compound, space group, case, experiment, functional, theoretical band gap [eV]
cadmium diphosphide (CdP2), I4122, -, "CdP2 (P43212): band gap 2.06 eV (single crystal, 300 K)", HSE06@PBE, 1.28
AgW, Pm-3m, pressurized to 8 GPa, -, DFT-LDA, 0.00